DFT results

compound; space group; system; functional; remark; result; measured
TaCrCN; Pmm2, No. 25; pressure: 4 GPa; PBE; doubtful; volume 9.6 Å³ per atom; -
Mn₂SeSO₈; Amm2, No. 38; ferromagnetic (100) sheets with alternating magnetization; PBE; -; net moment 0.00 μB per atom; -
ScBP₂; P3m1, No. 156; -; PBE+D3(BJ); -; "density 3.490 g/cm³; mean distance to the nearest neighbour 2.245 Å; lattice constant a 3.286 Å; lattice constant c 17.97 Å; mean distance from the Sc site to its first shell of neighbours 2.592 Å"; -
TiSiC₂; P3m1, No. 156; in the ZrSiC₂ lattice; revTPSS; -; hole mass (harmonic mean over directions) 0.671 m_e; -
ordered GeS₁.₅Se₀.₅; -; two-dimensional (2D) nanosheet; PBE; doubtful; ionization potential 5.89 eV; -
GeBiSbSe₄; I-4m2, No. 119; -; PBEsol; -; "lattice constant a 5.713 Å; lattice constant c 11.17 Å; density 6.550 g/cm³; mean distance to the nearest neighbour 2.810 Å"; -
ordered MgSe₀.₂₅Te₀.₇₅; P3m1, No. 156; -; GW (G₀W₀@PBE); -; theoretical smallest direct gap 3.347 eV; -
L10 NiFe; P4/mmm; +2.4% biaxial strain in the (001) plane; PBEsol; -; "lattice constant a 2.535 Å; lattice constant c 3.457 Å; density 8.560 g/cm³; mean distance to the nearest neighbour 2.490 Å; shortest distance from Ni to its first shell of neighbours 2.490 Å; longest distance from Ni to its first shell of neighbours 2.535 Å"; "unstrained NiFe (tetrataenite, P4/mmm): density = 8.275 g/cm³ (calculated from cell); unstrained NiFe (tetrataenite, tetraauricupride type, P4/mmm): a = 2.533, c = 3.582 Å (primitive tetragonal cell, Z=1)"
Cd₆SnSe₇; I4/mmm, No. 139; -; r²SCAN+SOC; doubtful; density of states within about 0.4 eV of the Fermi level 0.108 states/eV per atom; -
ZrCo₆Ge₃Si₃; P-6m2, No. 187; uniaxial strain ε = +1.6% along [1-100]; PBEsol; -; volume 12.4 Å³ per atom; -
Na₂PbSnO₄; P-6m2, No. 187; -; PBE; -; "lattice constant a 4.021 Å; lattice constant c 9.467 Å; density 5.460 g/cm³; mean distance to the nearest neighbour 2.189 Å; shortest distance from Pb to its first shell of neighbours 2.322 Å; longest distance from Pb to its first shell of neighbours 2.322 Å"; -
In₂SbCl; R-3m, No. 166; -; PBEsol; -; energy of formation -0.26 eV per atom; -
fcc nickel; -; initial structure: fcc; LDA; -; theoretical band gap 0.00 eV; band gap = 0 eV (a metal, no gap)
filled skutterudite CaOs₄Sb₁₂; -; -; r²SCAN+D3(BJ); -; energy of formation -0.18 eV per atom; -
WMo₃S₂Se₆; Cm, No. 8; under biaxial strain of -4.5% in the (100) plane; PET-MAD-S 1.6+D3(BJ) (machine-learned potential); -; volume 18.7 Å³ per atom; -
zirconium nitride; P6₃/mmc, No. 194; -; r²SCAN; -; density of states within about 0.2 eV of the Fermi level 0.309 states/eV per atom; -